First-principles data

Formula	Symmetry	Case	measured	Theory	Remark	Result
europium boride (EuB6)	Pm-3m, no. 221	-	C11 415 GPa (single crystal, 200 K, ultrasonic), C12 42 GPa (single crystal, 200 K, ultrasonic)	r2SCANh	-	polycrystalline shear modulus G 118 GPa; E (polycrystalline average) 284 GPa; orientation-averaged Poisson's ratio 0.198; elastic tensor component C11 454 GPa; elastic tensor component C12 8.6 GPa; elastic tensor component C13 8.6 GPa
delafossite PdCrO2	-	-	-	r²SCAN	-	elastic tensor component C44 47.7 GPa; elastic tensor component C66 77.8 GPa
rock salt CdO	-	-	volume 12.94 Å³/atom (diffraction)	optB86b-vdW	-	volume 13.1 Å³ per atom
Ba3Tb2P4S16	Pbcn	-	a = 19.113, b = 10.261, c = 12.616 Å (293 K, diffraction, on the paper's own axes)	r2SCAN+D4	-	lattice constant a 19.155 Å; unit-cell parameter b 10.281 Å; lattice parameter c 12.646 Å
T′-Nd2CuO4	I4/mmm, no. 139	-	static permittivity 19.3 (single crystal, in the basal plane, 300 K, infrared reflectance)	r2SCAN+D3, with HSE06's ε∞	-	static εr 15.7
HgCl2	Pnma	on the r2SCAN+rVV10 structure	optical gap 4.45 eV (300 K, optical absorption edge)	TASK	-	calculated band gap Eg 3.99 eV
rock-salt ZrC	Fm-3m	-	formation enthalpy -196.65 kJ/mol (298 K)	r2SCAN+rVV10	-	formation energy from the elements -1.03 eV atom⁻¹
9R-BaRuO3	R-3m	-	highest zone-centre phonon 625 cm⁻¹ (9-layer polytype, single crystal, 300 K, Raman scattering)	LAK	without LO-TO splitting	top zone-centre optical mode 616 cm^-1
Sm2Ti2O5S2	I4/mmm, no. 139	-	volume 15.22 Å³/atom (diffraction)	RPBE	-	volume 15.9 Å³ per atom
potassium silicide (K4Si23)	Pm-3n, no. 223	-	volume 20.24 Å³/atom (diffraction)	optB86b-vdW	-	volume 20.2 Å³ per atom
zinc-blende GaAs	F-43m	-	formation enthalpy -71 kJ/mol (298 K)	r²SCAN	-	formation energy from the elements -0.45 eV atom⁻¹
lanthanum nickel oxide (La4Ni3O10)	Cmce, no. 64	-	a = 5.413, b = 27.96, c = 5.462 Å (diffraction, on the paper's own axes)	revPBE+D3	-	lattice constant a 5.378 Å; unit-cell parameter b 27.865 Å; lattice parameter c 5.498 Å
skutterudite RhAs3	-	-	volume 18.86 Å³/atom (diffraction)	AM05	-	volume 18.8 Å³ per atom
LiCa3OsO6	R-3c	-	-	r2SCAN0	-	calculated min. direct gap 3.99 eV
sodium antimonide (NaSb)	P2_1/c, no. 14	-	band gap 0.8 eV (monoclinic, approximate)	HSE06, corrected for spin-orbit coupling	-	calculated band gap Eg 0.89 eV
tetragonal γ-LiAlO2	-	-	LiAlO2 (phase not stated): Debye temperature 676 K (calorimetric, low-temperature heat capacity)	PBE+D3	-	longitudinal velocity of sound 7.93 km s⁻¹; transverse sound velocity vt 4.37 km s⁻¹; Debye temperature 661 K
aluminum arsenide (AlAs)	-	-	static permittivity 10.1 (zincblende, 300 K)	r²SCAN	-	static εr 10.2
monoclinic NiWO4	-	-	formation enthalpy -1128 kJ/mol (298 K)	optB86b-vdW	-	formation energy from the elements -1.82 eV atom⁻¹
ThOSe	P4/nmm, no. 129	on the r2SCAN structure	band gap 1.65 eV (single crystal, single-crystal optical absorption)	an optimally tuned hybrid with spin-orbit coupling	-	calculated min. direct gap 1.69 eV
TlTiO(PO4)	Pna2_1, no. 33	on the r2SCAN+rVV10 structure	-	r²SCAN	of the electrons alone, at long wavelengths	n 2.06; Δn 0.0815
grossite (CaAl4O7)	-	-	formation enthalpy -950.7 kcal/mol (298 K)	PET-OMATPES (a learned potential that was trained on r2SCAN), at its own relaxed structure and not DFT's	-	formation energy from the elements -3.32 eV atom⁻¹
MoOCl2	C2/m, no. 12	-	-	revPBE	it relaxed far from the starting structure	magnetic moment 0.00 μ_B/atom
fluorite-type PrH2	-	-	a = 5.517 Å (fcc)	B3LYP	-	lattice constant a 5.604 Å
θ-Fe4Al13	C2/m, no. 12	-	-	r2SCANh	-	spin contribution to the Fe magnetic moment 1.94 Bohr magnetons